## PbSrTi₂O₆ (P4mm, no. 99)
DFT (PBEsol) results
remark: without LO-TO splitting
ω_max(Γ): 768 1/cm

## Li₂SnMoO₆ (R3̄, no. 148), -1.5% biaxial strain in the (0001) plane
PET-OMAD-S (machine-learned potential) results
remark: without LO-TO splitting
ω_max(Γ): 830 1/cm

## GaBP₂ (R3m, no. 160)
DFT (LDA) results
remark: without LO-TO splitting
ω_max(Γ): 737 1/cm

## wurtzite zinc monosulfide, +2% biaxial strain in the (0001) plane, other dimensions held
PET-MAD-S 1.6 (machine-learned potential) results
remark: without LO-TO splitting
ω_max(Γ): 322 1/cm
measured: unstrained ZnS (F-43m): highest zone-centre phonon = 277.5 cm⁻¹ (16 K, Raman scattering)

## delafossite CuRhO₂, +3% biaxial strain in the (0001) plane
SevenNet-0 (machine-learned potential) results
remark: without LO-TO splitting
ω_max(Γ): 578 1/cm

## cubic disilver oxide (Pn3̄m, no. 224), +1.6% uniaxial strain along [110]
DFT (PBE) results
remark: without LO-TO splitting
ω_max(Γ): 518 1/cm
measured: unstrained Ag2O (Pn-3m): highest zone-centre phonon = 540 cm⁻¹ (powder, 300 K, far-infrared absorption)

## aluminium nitride (Fm3̄m, no. 225), -1% uniaxial strain along [111]
DFT (PBEsol) results
remark: without LO-TO splitting
ω_max(Γ): 476 1/cm
measured: AlN (F-43m): highest zone-centre phonon = 646 cm⁻¹ (film, infrared spectroscopic ellipsometry)

## BaHfN₂ (R3m, no. 160), +2.4% biaxial strain in the (0001) plane, other dimensions held
DFT (PBEsol) results
remark: without LO-TO splitting
ω_max(Γ): 779 1/cm

## InVC2 (R3m)
PET-MAD-S 1.6 (machine-learned potential) results
remark: without LO-TO splitting
ω_max(Γ): 800 1/cm

## ordered Ge₀.₂₅Si₀.₇₅ (R3m, no. 160), -3% biaxial strain in the (0001) plane
GFN1-xTB (tight binding) results
remark: without LO-TO splitting
ω_max(Γ): 484 1/cm
measured: Ge0.25Si0.75 (diamond-type random alloy, Fd-3m): highest zone-centre phonon = 502 cm⁻¹ (film, 300 K, Raman scattering)

## hafnium(III) nitride (P6₃/mmc, no. 194), -1% biaxial strain in the (0001) plane
PET-MAD-S 1.6 (machine-learned potential) results
remark: without LO-TO splitting
ω_max(Γ): 637 1/cm

## rutile titanium(IV) oxide, +1.5% biaxial strain in the (001) plane
GFN1-xTB (tight binding) results
remark: without LO-TO splitting
ω_max(Γ): 640 1/cm
measured: unstrained TiO2 (rutile, P42/mnm): highest zone-centre phonon = 826 cm⁻¹ (Raman-active B2g mode)

## vanadium(III) nitride (P6₃/mmc, no. 194)
GFN1-xTB (tight binding) results
remark: without LO-TO splitting
ω_max(Γ): 384 1/cm

## PdCo₃GeSi (Pmma, no. 51)
MACE-MPA-0 (machine-learned potential) results
remark: without LO-TO splitting
ω_max(Γ): 395 1/cm

## CaHgF₄ (Cmmm, no. 65)
DFT (PBEsol) results
remark: without LO-TO splitting
ω_max(Γ): 430 1/cm

## full-Heusler TiFe₂Sn
PET-OMat-S (machine-learned potential) results
remark: without LO-TO splitting
ω_max(Γ): 254 1/cm

## Al₃PAs₂ (P3m1, no. 156), at 4 GPa
DFT (PBEsol) results
remark: without LO-TO splitting
ω_max(Γ): 450 1/cm

## TeMoO6 (P4mm)
SevenNet-0 (machine-learned potential) results
remark: without LO-TO splitting
ω_max(Γ): 919 1/cm

## Au2ClBr (I41md)
SevenNet-0+D3(BJ) (machine-learned potential) results
remark: without LO-TO splitting
ω_max(Γ): 288 1/cm

## NaLiFe₂Sb₂ (P4mm, no. 99)
MACE-MPA-0 (machine-learned potential) results
remark: without LO-TO splitting
ω_max(Γ): 370 1/cm

## ordered Ge₀.₅Si₀.₅O₂ (Cmmm, no. 65), +2.25% shear strain between [001] and [100]
DFT (PBE) results
remark: without LO-TO splitting
ω_max(Γ): 852 1/cm

## Ti₃CN₂ (P3̄m1, no. 164), +1.5% biaxial strain in the (0001) plane
DFT (r2SCAN) results
remark: without LO-TO splitting
ω_max(Γ): 641 1/cm

## SrMgSe₂ (R3̄m, no. 166), -0.75% biaxial strain in the (0001) plane
PET-OMat-S+D3(BJ) (machine-learned potential) results
remark: without LO-TO splitting
ω_max(Γ): 263 1/cm

## cubic strontium tin oxide (Pm3̄m, no. 221)
PET-OMat-S (machine-learned potential) results
remark: without LO-TO splitting
ω_max(Γ): 654 1/cm